DFT results

alpha-As, freestanding sheet, 4 layers / rev-vdW-DF2 / workfunction 4.54 eV; vs measured: As (R-3m): work function 4.79 eV (photoelectric)
hexagonal Rh-Cu compound RhCu (space group P-6m2, No. 187), (11-20) surface, 5.3 Å film / DFT-LDA (remark: doubtful: it includes the strain energy of another functional's geometry) / surface energy γ 2.49 J/m2
GaAl3S6 (space group Cm), (010) surface, 7.2 Å film / HSE06@PBE / theoretical lowest direct bandgap 2.576 eV
SnGe4 (space group C2/m) / GGA-PBE / V/N 26.2 A^3/atom
wurtzite AlP, (10-10) surface, 13.4 Å film / r2SCAN+D4 / valence band maximum below the vacuum level 5.90 eV
hexagonal Ge3Si (space group P63mc, No. 186), (10-10) surface, 7.0 Å film, hydrogen-capped / DFT-LDA / theoretical bandgap 0.93 eV
ilmenite ZnSnO3, substitutional Bi on the Sn site, 1 in 8 / GGA-PBEsol / cell parameter a 5.350 Å / length of lattice vector c 14.07 Å / ⟨d_NN⟩ (dopant site, 6-fold coordination) 2.236 Å / relative change in volume per atom 1.557 %
cubic zirconium titanium nitride ZrTi3N4 (space group Pm-3m, No. 221), neutral N vacancy (next to 6 Ti), 32-atom cell, from the pure elements / r2SCAN meta-GGA / ΔE_f 2.89 eV
PtGe2 (space group Pnnm), (010) surface, 12.4 Å film / GGA-PBEsol / surface energy γ 1.28 J/m2
rhombohedral Cd5S3Se2 (space group R3m, No. 160), (11-20) surface, 6.4 Å film / MS2 / electron affinity 4.06 eV
monoclinic hafnium zirconium iridium silicide Hf4Zr3IrSi8 (space group Pm, No. 6) / r2SCAN meta-GGA / V/N 16.7 A^3/atom
trigonal Ni-In compound Ni2In3 (space group P-3m1, No. 164) / GGA-PBEsol / average DOS within approximately ±0.2 eV of the Fermi level 0.353 states/eV per atom
trigonal platinum sulfide PtS2 (space group P-3m1, No. 164), freestanding sheet, 4 layers / rSCAN / valence band maximum below the vacuum level 5.57 eV
rhombohedral rubidium cadmium arsenide RbCd4As3 (space group R-3m, No. 166), (11-20) surface, 6.7 Å film / SevenNet-l3i5 (machine-learned potential) / surface energy γ 0.34 J/m2
trigonal HfSSe (space group P3m1, No. 156), freestanding sheet, 3 layers / PBE+D3(BJ) / valence band maximum below the vacuum level 5.72 eV
hexagonal tantalum niobium carbide TaNbC2 (space group P-6m2, No. 187), (11-20) surface, 9.1 Å film / GGA-PBEsol / surface energy γ 2.78 J/m2
In2Ga2As3Sb (space group R3m), (11-20) surface, 6.4 Å film / GGA-PBEsol / valence band maximum below the vacuum level 4.88 eV
trigonal Pt2SSe3 (space group P3m1, No. 156), neutral S vacancy, 24-atom cell, from the pure elements / optB88-vdW (remark: doubtful: it includes the strain energy of another functional's geometry) / ΔE_f 2.00 eV
tetragonal lithium aluminum oxide LiAlO2 (space group P41212, No. 92), (001) surface, 9.4 Å film / PW91 (remark: doubtful: it includes the strain energy of another functional's geometry) / surface energy γ 1.80 J/m2
monoclinic ZrSnS2Se2 (space group P2/m, No. 10), substitutional Cl on the Se site, under +3% of biaxial strain in the (100) plane (on the ordered crystal's own axes), 25% Cl / PBE+D3(BJ) / cell parameter a 5.884 Å / unit-cell edge length b 3.808 Å / length of lattice vector c 6.676 Å / ⟨d_NN⟩ (dopant site, 3-fold coordination) 2.785 Å / relative change in volume per atom 2.237 %
tetragonal BNbO4 (space group I41/amd, No. 141), (110) surface, 4.4 Å film / GGA-PBE (remark: doubtful: it includes the strain energy of another functional's geometry) / surface energy γ 1.12 J/m2
orthorhombic zirconium selenide ZrSe2 (space group Pca21, No. 29) / rSCAN / theoretical bandgap 0.78 eV; vs measured: ZrSe2 (P-3m1): band gap 1.18 eV
rhombohedral cadmium tin antimonide CdSnSb2 (space group R3m, No. 160), (11-20) surface, 9.4 Å film / GGA-PBE / ⟨d_NN⟩ 2.817 Å / height difference between the highest and lowest nuclei in the film 8.142 Å / separation of the closest pair of atoms 2.762 Å
monoclinic In4Te2SeS (space group Cm, No. 8), freestanding sheet, 2 layers / r2SCAN meta-GGA (remark: doubtful) / electron affinity 4.20 eV
hexagonal Al4AsPS3 (space group P-6m2, No. 187) / PET-OMAD-S (machine-learned potential) / V/N 19.1 A^3/atom
copper aluminum sulfide CuAl2S4, freestanding sheet / GGA-PBEsol / cell parameter a 3.543 Å / thickness between the outermost atoms 9.108 Å
trigonal Zn6SeS2Te3 (space group P31m, No. 157) / PET-MAD-S 1.6 (machine-learned potential) / bulk modulus 56 GPa
alpha-Ga2O3 (space group R-3c), neutral O vacancy, 40-atom cell, Ga-rich / MACE-MPA-0+D3(BJ) (machine-learned potential) / ΔE_f 1.70 eV
zinc-blende GaSb, substitutional Al on the Ga site, 1 in 27 / GGA-PBE / cell parameter a 6.219 Å / ⟨d_NN⟩ (dopant site, 4-fold coordination) 2.696 Å / relative change in volume per atom 0.028 %
tetragonal copper selenide CuSe (space group P4/nmm, No. 129), freestanding sheet, 3 layers / GGA-PBE / average DOS within approximately ±0.2 eV of the Fermi level 0.677 states/eV per atom
rhombohedral Tl3AsS3 (space group R3m, No. 160), substitutional Si on the As site, 1 in 4 / GGA-PBEsol / substitution energy E_sub -0.25 eV
In2GeSiO7 (space group Cm) / GGA-PBEsol / electron effective mass 0.30 m_e